First-principles data

Formula, Space group, System, experiment, Method, Cell volume per atom [Å³/atom]
Cd3SeTe2, "P3m1, no. 156", -, -, bond-order (force field), 32
rutile (titanium dioxide), -, "biaxial ε_∥ = -0.75%, (100) plane", "unstrained TiO2 (P42/mnm): volume = 10.39 Å³/atom (300 K, diffraction)", GFN1-xTB (tight binding), 9
WN2, P-6m2, +1% uniaxial strain along [1-100], unstrained WN2 (R-3m): volume = 13.18 Å³/atom (diffraction), SevenNet-0 (machine-learned potential), 10
NbZrSi2O8, Amm2, at 1.5 GPa, -, PBE, 11
MgCo6P4, "P-6m2, no. 187", +1% axial strain in the [0001] direction, unstrained MgCo6P4 (P-6m2): volume = 11.62 Å³/atom (diffraction), LAK, 11
IrHf2TaO8, "Cmm2, no. 35", -, -, MACE-MPA-0 (machine-learned potential), 12
beta-Sn-type indium antimonide, -, "biaxial ε_∥ = -0.8%, (001) plane", unstrained InSb (F-43m): volume = 33.85 Å³/atom (diffraction), PBE+D3(BJ), 27
GaAl2AsSb2, "Imm2, no. 44", P = 6 GPa, -, MACE-MPA-0 (machine-learned potential), 25
Ba8NBi4F, C2/m, +1% uniaxial strain along [001], -, AM05, 38
rhodium, -, -, volume = 13.75 Å³/atom (diffraction), PBEsol, 13
monoclinic Cr3Te4, -, spin-unpolarized, -, PBEsol, 19
Li2CdZnF6, "R3, no. 146", "biaxial ε_∥ = -0.5%, (11-20) plane", -, vdW-DF2, 12
TiVO4, "I-4m2, no. 119", -, -, SevenNet-l3i5 (machine-learned potential), 12
Cd2SO, "P4/mmm, no. 123", -, -, r2SCAN, 17
Sc2GaAl3N6, "Cm, no. 8", "biaxial ε_∥ = -2%, (100) plane", -, PET-OMAD-S+D3(BJ) (machine-learned potential), 9
YGaAlN3, Cm, +1.5% uniaxial strain along [100], -, PBE, 13
ZrPtSi2, "Pmn21, no. 31", "biaxial ε_∥ = +1.2%, (010) plane", -, PET-OMat-S (machine-learned potential), 16
InGaS3, "C2/m, no. 12", "biaxial ε_∥ = -0.5%, (001) plane", -, PET-OMAD-S (machine-learned potential), 21
wurtzite aluminum arsenide, -, -, AlAs (F-43m): volume = 22.67 Å³/atom (diffraction), GFN1-xTB (tight binding), 22
gamma-triphosphorus pentanitride, -, P = 6 GPa, P3N5 (Imm2) at ambient pressure: volume = 9.25 Å³/atom (diffraction), PBEsol, 9
ruthenium tetroxide, "C2/c, no. 15", P = 4 GPa, -, r2SCAN+rVV10, 12
CdGeCrO4, "Pnma, no. 62", -, -, PBE+U, 14
WSSe, "R3m, no. 160", -, -, PBE+D3(BJ), 18
C5HfN8, "I-4, no. 82", -, -, PET-OMat-S (machine-learned potential), 9